Simulation summary

At the r²SCAN+rVV10 with independent particles and HSE06's gap level, ZnAlAsS [R3m, No. 160] (gap: HSE06, wavelength: 589, thickness: 500) shows a spread of the onset of absorption between polarisations of 0.51 eV, an absorption coefficient at 589 nm of 0.00 per μm, a limiting solar efficiency of a film 500 nm thick of 7.9 % and an electronic permittivity by independent particles of 6.55.

According to r²SCAN with independent particles and HSE06's gap, TiNb3O6 [R-3, No. 148] (gap: HSE06, wavelength: 589, thickness: 500) has a spread of the onset of absorption between polarisations of 0.01 eV, an absorption coefficient at 589 nm of 19.52 per μm, a limiting solar efficiency of a film 500 nm thick of 27.0 % and an electronic permittivity by independent particles of 9.26.

According to r²SCAN+U with independent particles and HSE06's gap, Ni2InNbO6 [R3] (gap: HSE06, wavelength: 589, thickness: 500) has a spread of the onset of absorption between polarisations of 0.04 eV, an absorption coefficient at 589 nm of 0.00 per μm, a limiting solar efficiency of a film 500 nm thick of 0.0 %, an electronic permittivity by independent particles of 4.64 and a Abbe number of 25.0.

At the r²SCAN with independent particles and HSE06's gap level, Y4O4S3 [Cm, No. 8] shows a spread of the onset of absorption between polarisations of 1.21 eV, an electronic permittivity by independent particles of 5.41, a limiting solar efficiency of a film 500 nm thick of 1.1 % and an absorption coefficient at 589 nm of 0.00 per μm.

According to r²SCAN with independent particles and HSE06's gap, mercuric tellurite [P-1, No. 2] (gap: HSE06, wavelength: 589, thickness: 500) has a spread of the onset of absorption between polarisations of 0.11 eV, an absorption coefficient at 589 nm of 0.00 per μm, a limiting solar efficiency of a film 500 nm thick of 0.1 %, an electronic permittivity by independent particles of 4.56 and a Abbe number of 20.8.

At the r²SCAN+U with independent particles and r²SCAN+U's gap level, Pb2V3O9 [Cc, No. 9] (gap: own, wavelength: 589, thickness: 100) shows a spread of the onset of absorption between polarisations of 0.27 eV, an absorption coefficient at 589 nm of 0.33 per μm, a limiting solar efficiency of a film 100 nm thick of 5.2 % and an electronic permittivity by independent particles of 5.71.

According to r²SCAN with independent particles and r²SCANh's gap, antiperovskite Ca3BiN (gap: own, wavelength: 589, thickness: 500) has a spread of the onset of absorption between polarisations of 0.00 eV, an absorption coefficient at 589 nm of 7.48 per μm, a limiting solar efficiency of a film 500 nm thick of 32.3 % and an electronic permittivity by independent particles of 8.70.

At the r²SCAN with independent particles and HSE06's gap level, monoclinic magnesium wolframate (gap: HSE06, wavelength: 589, thickness: 500) shows a spread of the onset of absorption between polarisations of 0.22 eV, an absorption coefficient at 589 nm of 0.00 per μm, a limiting solar efficiency of a film 500 nm thick of 0.0 %, an electronic permittivity by independent particles of 4.38 and a Abbe number of 29.6.

According to r²SCAN with independent particles and HSE06's gap, Cd4BeTe5 [I-4, No. 82] (gap: HSE06, wavelength: 589, thickness: 30) has a spread of the onset of absorption between polarisations of 0.02 eV, an absorption coefficient at 589 nm of 2.09 per μm, a limiting solar efficiency of a film 30 nm thick of 6.03 % and an electronic permittivity by independent particles of 7.17.

At the r²SCAN with independent particles and HSE06's gap level, Mg3Nb6O11 [P-3m1, No. 164] shows a spread of the onset of absorption between polarisations of 0.00 eV and an electronic permittivity by independent particles of 7.71.

At the r²SCAN+U with independent particles and r²SCAN+U's gap level, α-MnMoO4-type chromium(III) vanadate (gap: own, wavelength: 400, thickness: 500) shows a spread of the onset of absorption between polarisations of 0.12 eV, an absorption coefficient at 400 nm of 18.98 per μm, a limiting solar efficiency of a film 500 nm thick of 12.8 % and an electronic permittivity by independent particles of 5.89.

According to r²SCAN with independent particles and HSE06's gap, BaBi2O6 [P-31m] (gap: HSE06, wavelength: 589, thickness: 500) has a spread of the onset of absorption between polarisations of 0.13 eV, an absorption coefficient at 589 nm of 0.00 per μm, a limiting solar efficiency of a film 500 nm thick of 1.9 %, an electronic permittivity by independent particles of 3.87 and a Abbe number of 16.6.

According to r²SCAN with independent particles and G0W0's gap, SrIn2O4 [Pnma] (gap: G0W0, wavelength: 589, thickness: 500) has a spread of the onset of absorption between polarisations of 0.23 eV, an absorption coefficient at 589 nm of 0.00 per μm, a limiting solar efficiency of a film 500 nm thick of 0.0 %, an electronic permittivity by independent particles of 3.77 and a Abbe number of 36.0.

According to r²SCAN+D4 with independent particles and HSE06's gap, diantimony tritelluride [C2/m, No. 12] has a spread of the onset of absorption between polarisations of 0.29 eV, a limiting solar efficiency of a film 500 nm thick of 17.9 %, an electronic permittivity by independent particles of 23.83 and an absorption coefficient at 589 nm of 79.88 per μm. As measured, Sb2Te3 (R-3m) has an electronic permittivity of 51 (in the basal plane).

At the r²SCAN+rVV10 with independent particles and HSE06's gap level, rhombohedral ferric fluoride [R-3c, No. 167] (gap: HSE06, wavelength: 589, thickness: 500) shows a spread of the onset of absorption between polarisations of 0.01 eV, an absorption coefficient at 589 nm of 0.00 per μm, a limiting solar efficiency of a film 500 nm thick of 0.0 %, an electronic permittivity by independent particles of 2.65 and a Abbe number of 33.0.

At the r²SCAN with independent particles and HSE06's gap level, germanium(IV) selenide [Fdd2, No. 43] (gap: HSE06, wavelength: 589, thickness: 500) shows a spread of the onset of absorption between polarisations of 0.03 eV, an absorption coefficient at 589 nm of 0.00 per μm, a limiting solar efficiency of a film 500 nm thick of 11.5 % and an electronic permittivity by independent particles of 6.58.

At the r²SCAN with independent particles and HSE06's gap level, K2CuSb [Cmcm, No. 63] (gap: HSE06, wavelength: 589, thickness: 500) shows a spread of the onset of absorption between polarisations of 0.38 eV, an absorption coefficient at 589 nm of 0.52 per μm, a limiting solar efficiency of a film 500 nm thick of 15.3 % and an electronic permittivity by independent particles of 6.35.

At the r²SCAN with independent particles and HSE06's gap level, olivine-type sodium lutetium germanate (gap: HSE06, wavelength: 589, thickness: 500) shows a spread of the onset of absorption between polarisations of 0.20 eV, an absorption coefficient at 589 nm of 0.00 per μm, a limiting solar efficiency of a film 500 nm thick of 0.0 %, an electronic permittivity by independent particles of 3.01 and a Abbe number of 54.5.

At the r²SCAN with independent particles and HSE06's gap level, Hg2GeSiP4 [I-4] (gap: HSE06, wavelength: 589, thickness: 500) shows a spread of the onset of absorption between polarisations of 0.24 eV, an absorption coefficient at 589 nm of 4.04 per μm, a limiting solar efficiency of a film 500 nm thick of 26.0 % and an electronic permittivity by independent particles of 11.78.

According to r²SCAN with independent particles and HSE06's gap, HfZr2N4 [Pnma, No. 62] has a spread of the onset of absorption between polarisations of 0.22 eV, an electronic permittivity by independent particles of 8.52, a limiting solar efficiency of a film 500 nm thick of 15.1 % and an absorption coefficient at 589 nm of 0.15 per μm.

According to r²SCAN with independent particles and HSE06's gap, BaSnGe3O9 [P-6c2, No. 188] (gap: HSE06, wavelength: 589, thickness: 500) has a spread of the onset of absorption between polarisations of 0.35 eV, an absorption coefficient at 589 nm of 0.00 per μm, a limiting solar efficiency of a film 500 nm thick of 0.0 %, an electronic permittivity by independent particles of 2.89 and a Abbe number of 50.2.

At the r²SCAN with independent particles and HSE06's gap level, Nd2EuS4 [I-42d, No. 122] shows a spread of the onset of absorption between polarisations of 0.11 eV, an electronic permittivity by independent particles of 7.40, a limiting solar efficiency of a film 500 nm thick of 27.6 % and an absorption coefficient at 589 nm of 12.87 per μm.

At the r²SCAN+rVV10 with independent particles and HSE06's gap level, ZnIn2SnP4 [I-42m] shows a spread of the onset of absorption between polarisations of 0.04 eV, an electronic permittivity by independent particles of 9.52 and an absorption coefficient at 589 nm of 4.79 per μm.

According to r²SCAN+rVV10 with independent particles and HSE06's gap, SrAg2SiSe4 [I222, No. 23] has a spread of the onset of absorption between polarisations of 0.26 eV, an electronic permittivity by independent particles of 6.75, a limiting solar efficiency of a film 500 nm thick of 7.5 % and an absorption coefficient at 589 nm of 0.46 per μm.

According to r²SCAN+rVV10 with independent particles and HSE06's gap, TbS2 [P21/c] (gap: HSE06, wavelength: 633, thickness: 500) has a spread of the onset of absorption between polarisations of 0.20 eV, an absorption coefficient at 633 nm of 0.04 per μm, a limiting solar efficiency of a film 500 nm thick of 4.0 % and an electronic permittivity by independent particles of 8.45.

At the r²SCAN with independent particles and HSE06's gap level, ZnAlSbTe [Pmm2, No. 25] shows a spread of the onset of absorption between polarisations of 0.30 eV, an electronic permittivity by independent particles of 8.96, a limiting solar efficiency of a film 500 nm thick of 20.6 % and an absorption coefficient at 589 nm of 4.02 per μm.

According to r²SCAN+U with independent particles and r²SCAN+U's gap, CuNiMnO4 [P4322, No. 95] has a spread of the onset of absorption between polarisations of 0.13 eV, an electronic permittivity by independent particles of 8.66, an absorption coefficient at 589 nm of 12.04 per μm and a limiting solar efficiency of a film 30 nm thick of 4.72 %.

According to r²SCAN with independent particles and r²SCAN's gap, CsPaO3 [Pm-3m, No. 221] (gap: own, wavelength: 589, thickness: 500) has a spread of the onset of absorption between polarisations of 0.00 eV, an absorption coefficient at 589 nm of 0.00 per μm, a limiting solar efficiency of a film 500 nm thick of 0.5 %, an electronic permittivity by independent particles of 4.67 and a Abbe number of 17.0.

At the r²SCAN with independent particles and HSEsol's gap level, Li2GeTe3 [Cmc21, No. 36] (gap: own, wavelength: 589, thickness: 500) shows a spread of the onset of absorption between polarisations of 0.19 eV, an absorption coefficient at 589 nm of 2.79 per μm, a limiting solar efficiency of a film 500 nm thick of 16.4 % and an electronic permittivity by independent particles of 6.87.

According to r²SCAN with independent particles and r²SCANh's gap, Si3As4 [P-43m, No. 215] (gap: own, wavelength: 589, thickness: 500) has a spread of the onset of absorption between polarisations of 0.00 eV, an absorption coefficient at 589 nm of 10.69 per μm, a limiting solar efficiency of a film 500 nm thick of 24.8 % and an electronic permittivity by independent particles of 12.53.

At the r²SCAN+rVV10 with independent particles and G0W0's gap level, MgZn2S3 [Cmc21, No. 36] (gap: G0W0, wavelength: 589, thickness: 500) shows a spread of the onset of absorption between polarisations of 0.02 eV, an absorption coefficient at 589 nm of 0.00 per μm, a limiting solar efficiency of a film 500 nm thick of 0.0 %, an electronic permittivity by independent particles of 4.51 and a Abbe number of 26.8.

According to r²SCAN with independent particles and HSE06's gap, ilmenite-type magnesium titanium trioxide (gap: HSE06, wavelength: 589, thickness: 500) has a spread of the onset of absorption between polarisations of 0.00 eV, an absorption coefficient at 589 nm of 0.00 per μm, a limiting solar efficiency of a film 500 nm thick of 0.0 %, an electronic permittivity by independent particles of 4.18 and a Abbe number of 30.7.